* hexagonal Ba4Nb2O9 [P-62m, no. 189], (10-11) surface plane: DFT-PBEsol surface energy per unit area 0.6 J/m^2
* Ba2CuGa [R3m]: DFT (LDA) shear modulus μ 6 GPa, E 16 GPa
* orthorhombic TaNbO5 [Pnma, no. 62]: DFT-HSE06 calculated smallest direct gap 3.94 eV
* monoclinic CrSb2S4Br [C2/m, no. 12], (10-1) surface plane: DFT-r2SCAN surface energy per unit area 0.1 J/m^2
* orthorhombic LiCaNi2Ge2 [Pmn2_1, no. 31]: DFT-r2SCAN formation enthalpy -0.5 eV/atom
* tetragonal ScZrN2 [P4/mmm, no. 123]: DFT-PBEsol resistivity of a square wire of width 8 nm at room temperature 18.4 micro-ohm cm
* chalcopyrite copper aluminum disulfide: AMSET without the carriers' screening of phonons (r²SCAN's bands fitted to HSE06's, with spin-orbit coupling) relative contribution of polar optical phonons to electron scattering in the pure crystal at 900 K 94 %, n-type power factor anisotropy at 900 K (AMSET, best-axis peak over worst-axis value at the same doping) 1.1, maximum n-type power factor along the best axis at 900 K (AMSET) 29.6 μW/(cm K²), electrical conductivity at an electron concentration of 10¹⁹ cm⁻³ and 900 K (AMSET) 46 S/cm, AMSET-calculated mobility at 900 K for an electron concentration of 10¹⁹ cm⁻³ 28 cm²/Vs
* orthorhombic Ti4SiN2 [Cmcm, no. 63]: linear response in r²SCAN dimensionless e-ph coupling constant 0.40
* hexagonal Sr3(BO3)As [P6_3/mmc, no. 194]: r²SCAN+rVV10 magnetic moment 0.0 μB/atom
* orthorhombic Hf2Ga3 [Fdd2, no. 43]: DFT-r2SCAN atomic volume 17 A^3/atom; vs observed: volume = 17.53 Å³/atom (diffraction)
* hexagonal Sc10Ge3As3 [P-62m, no. 189]: phonons alone in r²SCAN, at 300 K conduction-electron mean free path at room temperature calculated with r2SCAN plus any correction for spin-orbit interaction 3.9 nm, phonon-limited electrical resistivity at room temperature 81.38 micro-ohm cm
* rhombohedral Y2CH [R-3m, no. 166], (10-14) surface plane: DFT-PBEsol WF 2.9 eV
* TbCdGa [P-62m]: r²SCAN, with independent particles k_film(248 nm) 2.28, real part of the film's complex refractive index at 248 nm 1.51
* monoclinic BaSnSb2 [P2_1/m, no. 11]: r²SCAN+rVV10 (remark: only rough, in a semimetal) second-largest principal plasma energy ħω_p as a fraction of the largest 0.79
* hexagonal Zr3Al3C5 [P6_3/mmc, no. 194], wavelength: 555, thickness: 200: PBEsol, from the optical spectrum free-carrier plasma energy 3.40 eV
* tetragonal Ag2GaBSe4 [I-4, no. 82]: an optimally tuned hybrid with spin-orbit coupling calculated energy band gap 2.2 eV
* cristobalite-type boron arsenate [I-4, no. 82]: DFT-r2SCAN magnetic moment 0.0 μB/atom
* monoclinic Dy4MgS7 [C2/m, no. 12], (31-1) surface plane: r²SCAN+rVV10 (remark: 4f levels left out) ionization potential 5.2 eV
* tetragonal Cu2AlBS4 [I-4, no. 82]: DFT-HSE06 calculated smallest direct gap 3.00 eV
* triclinic K2Cu3Ge5O14 [P-1, no. 2]: Boltzmann equation in r²SCAN+U+rVV10 (remark: without scattering by spins) smallest principal value of the r2SCAN+U+vdW lattice thermal conductivity tensor at room temperature 1.39 W/mK, lattice thermal conductivity anisotropy ratio κ_max/κ_min at room temperature (dispersion-corrected r2SCAN+U) 2.38, average κL at room temperature (r2SCAN+U+vdW) 2.42 W/mK
* tetragonal Ca3Pb2Ga2SiO12 [I4_1/acd, no. 142]: DFT-HSE06 magnetic moment 0.0 μB/atom
* brannerite-type copper metavanadate [C2/m, no. 12]: r²SCAN+U atomic volume 11 A^3/atom
* wurtz-stannite Ag2CdSiS4: HSE06 with spin-orbit coupling where it matters, at 300 K electron density-of-states effective mass (HSE06) 0.23 m_e
* orthorhombic Ti2AlGe3 [Pmmn, no. 59], spin-orbit: if heavy: phonons alone in r²SCAN, at 300 K r2SCAN electron-phonon resistivity at room temperature, SOC-corrected where applicable 25.28 micro-ohm cm, conduction-electron mean free path at room temperature calculated with r2SCAN plus any correction for spin-orbit interaction 9.3 nm